DFT results

tetragonal Ir5Ag intermetallic (#123); LDA; computed E_gap 0.00 eV
AuPb4P2 (C2/m); PBEsol; formation energy from the elements 0.12 eV per atom
monoclinic Li7Mg5Ni4Ag2 intermetallic (#8), (001) biaxial strain, ε = -1%; r²SCAN; computed E_gap 0.00 eV
tetragonal Nb3Cr5C4 (niobium chromium carbide) (#99), ferromagnetic; PBEsol; DOS near E_F (about ±0.4 eV) 0.604 states/eV per atom; spin polarisation of the electronic states near the Fermi level 17.53 %; maximum atom-resolved spin moment 1.711 μ_B
tetragonal MgY2Ni4Si3 (magnesium yttrium nickel silicide) (#115), (110) biaxial strain, ε = +1.5%; HSE06; computed E_gap 0.00 eV
cubic SiBr4 (#217); revM06; computed minimum vertical band gap 7.389 eV
tetragonal NbNi2Si2 (niobium nickel silicide) (#139); r²SCAN; formation energy from the elements -0.60 eV per atom
cubic Zr3TiO8 (zirconium titanium oxide) (#215), (001) biaxial strain, ε = +1.2%; HSE06; computed minimum vertical band gap 5.158 eV; energy relative to the unstrained structure 3.929 meV atom⁻¹; average in-plane stress (tensile positive) 5.089 GPa
bcc Ag; SevenNet-l3i5 (machine-learned potential); average volume per atom 18.2 A^3/atom; vs lab value: Ag (Fm-3m): volume 17.06 Å³/atom (diffraction)
rhombohedral CsLaO2 (cesium lanthanum oxide) (#166); PBEsol; hole conductivity effective mass (directional harmonic mean) 1.070 m0
cubic MnFe intermetallic (#221); r²SCAN; magnetic moment 3.17 μB/atom
tetragonal Y2SeO6 (#121); HSE06; formation energy from the elements -2.43 eV per atom
InSc2Al4N7 (R3m); PBEsol; conduction-band effective mass 0.37 m0
triclinic SnAg2GeSi2P6 (#1), P1-ordered, unlike-pair fraction 57%; HSE06 (remark: doubtful: it includes the strain energy of another functional's geometry); formation energy from the elements -0.07 eV per atom
cubic ZrNi4Sb (zirconium nickel antimonide) (#216), (001) biaxial strain, ε = -1.2%; HSE06; magnetic moment 0.20 μB/atom
monoclinic C4O2Se4 (#14), (010) biaxial strain, ε = +1.5%; DD-RSH-CAM; computed E_gap 4.72 eV
MgZrO3 (P4mm); r²SCAN; mass per unit volume 3.842 g cm⁻³; mean nearest-neighbour (NN) spacing 2.010 Å; cell length a 3.929 Å; c 4.577 Å; mean Zr-site bond distance (CN = 5) 2.034 Å
orthorhombic Cd2Pb3Sn3S8 (cadmium lead tin sulfide) (#25), +1.5% [100] uniaxial strain; SOGGA; energy relative to the unstrained structure 0.986 meV atom⁻¹; uniaxial stress (+ tensile, − compressive) 0.965 GPa
triclinic C3S8 (#2), at 1.5 GPa; rVV10; computed E_gap 1.10 eV
HfTaTi2O8 (C2/m), +4.5% biaxial strain in the (001) plane; CHGNet 0.3.0 (machine-learned potential); energy relative to the unstrained structure 30.21 meV atom⁻¹; average in-plane stress (tensile positive) 9.812 GPa
monoclinic C2H6N4Se2 (#14); rVV10; hole conductivity effective mass (directional harmonic mean) 1.335 m0; modulus of rigidity (Hill average) 8.14 GPa; Young's modulus E in the Hill approximation 21.50 GPa; isotropic Poisson ratio (VRH) 0.321
orthorhombic Sc4N2Te3 (#62), -1.5% [100] uniaxial strain; HSE06; computed minimum vertical band gap 1.830 eV; energy relative to the unstrained structure 1.457 meV atom⁻¹; uniaxial stress (+ tensile, − compressive) -1.386 GPa
rhombohedral CoNi3Pd4 intermetallic (#160); EAM (force field) (remark: without LO-TO splitting); top zone-centre optical mode 271 cm-1
rutile SnO2; PBEsol; average volume per atom 12.2 A^3/atom; vs lab value: volume 11.92 Å³/atom (diffraction)
triclinic C11H15CuCl2N2O2 (#1); r2SCAN+D3(BJ); mass per unit volume 1.788 g cm⁻³; mean nearest-neighbour (NN) spacing 1.202 Å; cell length a 5.790 Å; cell parameter along the b axis 6.151 Å; c 9.617 Å; mean Cu-site bond distance (CN = 4) 2.040 Å
Mg2BiI (P4/mmm); r²SCAN; DOS near E_F (about ±0.2 eV) 0.252 states/eV per atom; average v_F 5.006 10⁵ m/s; C11 44.17 GPa; C12 44.54 GPa; C13 20.07 GPa; C33 82.19 GPa
hexagonal SbSe2 (#194); HSE06+D3(BJ) (remark: doubtful: it includes the strain energy of another functional's geometry); formation energy from the elements 0.07 eV per atom
hexagonal close-packed Ar; LDA (VWN) (remark: doubtful); hole conductivity effective mass (directional harmonic mean) 3.498 m0
monoclinic Ti4PtS10 (titanium platinum sulfide) (#12), (001) biaxial strain, ε = +1%; rev-vdW-DF2 (remark: doubtful: the gap is so narrow that the bands may be crossed or inverted); computed E_gap 0.08 eV
Sr2PbSb2 (Cmc21); MACE-MPA-0 (machine-learned potential); formation energy from the elements -0.72 eV per atom
stibnite Sb2S3; HSE06+D3; cell length a 11.55 Å; cell parameter along the b axis 3.811 Å; c 11.20 Å; mass per unit volume 4.580 g cm⁻³; mean nearest-neighbour (NN) spacing 2.485 Å; shortest Sb–X distance (X in the first shell) 2.447 Å; vs lab value: a = 11.292, b = 3.828, c = 11.205 Å (128 K, diffraction, on the paper's own axes), density 4.562 g/cm³
monoclinic Nb2IrAl5 intermetallic (#12); PBEsol; DOS near E_F (about ±0.2 eV) 0.560 states/eV per atom